Calculated properties

Calculations on As6Ba3Cd2Mg4 (I4/mmm) (carriers: both) with HSE06 with spin-orbit coupling where it matters, averaged at 300 K, over all directions yield an average hole effective mass (HSE06) of 0.55 m_e.

With r2SCAN meta-GGA, we obtain for Al7CuGeSc3 (Pmmm) a modulus of rigidity (G) of 75 GPa and an elastic modulus of 178 GPa.

With r2SCANh, we obtain for delafossite AgO2Sc (R-3m) a high-frequency dielectric constant ε_∞ of 4.98, a lowest zone-center optical phonon frequency of 94 cm⁻¹ and a highest zone-centre vibrational frequency including the LO shift of 703 cm⁻¹.

Calculations on Cs3F12In5 (Im-3m) with r2SCAN+rVV10 yield a total magnetic moment per atom of 0.00 Bohr magnetons per atom.

Calculations on CaNa4Pd (Cmcm) with r2SCAN meta-GGA yield a width of the hyperbolic energy window of 0.00 eV, a metric chroma (C*) of 11, a L* value of 90, an a* (redness/greenness) of -1, a b* component in CIE L*a*b* color space of 11 and a lowest plasma energy E_p over electric-field directions of 3.88 eV.

Calculations on InSnTe2 (R-3m) with rev-vdW-DF2 yield a ρ of 6.47 g/cc, a formation energy with respect to competing phases of 14 meV per atom and a N(E_F) of 0.52 per eV per atom.

With r2SCAN meta-GGA, we obtain for indium bismuthide (I4_1md) a cell volume per atom of 31.1 Å3/atom. In experiments on InBi (P4/nmm), the volume is 29.88 Å³/atom (diffraction).

With r2SCAN meta-GGA, we obtain for BiY5Zn2 (I4/mcm) (remark: the magnetic order is undecided) a maximum on-site magnetic moment of 0.05 Bohr magnetons, a J_s of 0.02 T, a magnitude of the spin polarization at the Fermi level of 36 % and a ferromagnetic stabilization energy relative to the lowest competing magnetic order of 0.0 meV per magnetic atom.

Calculations on L12 Fe3Ga (Pm-3m) with r2SCAN, at 300 K with vibrations yield a V(300 K) from r2SCAN with phonon contributions of 12.23 Å3/atom. Experiment gives it a volume of 12.45 Å³/atom (diffraction).

Calculations on AlCdSbSe (R3m) with HSE06 hybrid DFT yield a computed E_g of 1.27 eV.

With r2SCAN meta-GGA, we obtain for the (100) surface of Ba2GaO5Y (P2_1/c) an E_surf of 0.89 J m-2.

With r2SCAN+rVV10, we obtain for LiLuMg18S4Se16 (P4/mmm) a formation energy per atom of -1.55 eV atom⁻¹.

Calculations on Ca2Tm6CP6 (Fm-3m) with r2SCAN meta-GGA (remark: 4f moments left out) yield a total magnetic moment per atom of 0.00 Bohr magnetons per atom.

Calculations on Mg2NPb (P6_3/mmc) with r2SCAN meta-GGA yield a bulk modulus B_0 of 69 GPa.

With r2SCAN meta-GGA, we obtain for the (102) surface of copper aluminum oxide (I-42d) an E_surf of 1.26 J m-2.

Calculations on spinel MgO4Rh2 with DD-r2SCANH with spin-orbit coupling yield an E_g^dir − E_g (DD-r2SCANH) of 0.00 eV.